First-principles data

Calculations on InGaAsSb (R3m) with PET-OMAD-S (machine-learned potential) yield a cell volume per atom of 28.6 Å³/atom. With PBEsol, we obtain for KAsF$_{6}$ (potassium hexafluoroarsenate) (R$\bar{3}$) a cell volume per atom of 14.3 Å³/atom. In the lab, it shows a volume of 14.17 Å³/atom (291 K, diffraction). Calculations on Ge$_{2}$O$_{8}$SiSn (C2) with MACE-MPA-0 (machine-learned potential) yield a cell volume per atom of 16.9 Å³/atom. With PBE+D3(BJ), we obtain for Al$_{3}$BN$_{4}$ (P$\bar{4}$3m) a cell volume per atom of 9.2 Å³/atom. Calculations on InBi (indium bismuthide) (P4/nmm) with PET-OMat-S (machine-learned potential) yield a cell volume per atom of 31.4 Å³/atom. When InBi (P4/nmm) is measured, the volume is 29.88 Å³/atom (diffraction). Calculations on CN$_{2}$Nb$_{2}$Ta (Immm) with PET-MAD-S 1.6 (machine-learned potential) yield a cell volume per atom of 11.0 Å³/atom. With PET-OMAD-S (machine-learned potential), we obtain for Ga$_{2}$N$_{5}$Sc$_{3}$ (C2/m) a cell volume per atom of 10.5 Å³/atom. With PBEsol, we obtain for CoMo$_{2}$ (I4/mcm) a cell volume per atom of 13.6 Å³/atom. Calculations on AuNi$_{3}$Sn$_{4}$ (P2/m) with PET-OMat-S (machine-learned potential) yield a cell volume per atom of 18.9 Å³/atom. Calculations on AlGaP2 (P-4m2) with PET-MAD-S 1.6 (machine-learned potential) yield a cell volume per atom of 20.4 Å³/atom. With PBE, we obtain for ZrTiGe2Si2 (C2) a cell volume per atom of 16.4 Å³/atom. With rigid-ion Morse (force field), we obtain for TiO2 (P3221) a cell volume per atom of 19.2 Å³/atom. In the lab, TiO2 (P42/mnm) shows a volume of 10.41 Å³/atom (diffraction). With LDA, we obtain for LaScO$_{3}$ (lanthanum scandate) (C2/m) a cell volume per atom of 13.8 Å³/atom. Experiment gives LaScO3 (Pnma) a volume of 13.31 Å³/atom (diffraction). Calculations on SnGe3Te4 (R3m) with PBEsol yield a cell volume per atom of 27.7 Å³/atom. Calculations on MoSSe (Pm) with PET-MAD-S 1.6+D3(BJ) (machine-learned potential) yield a cell volume per atom of 19.3 Å³/atom. Calculations on CuF$_{8}$In$_{2}$Li (C2/m) with rev-vdW-DF2 yield a cell volume per atom of 13.4 Å³/atom.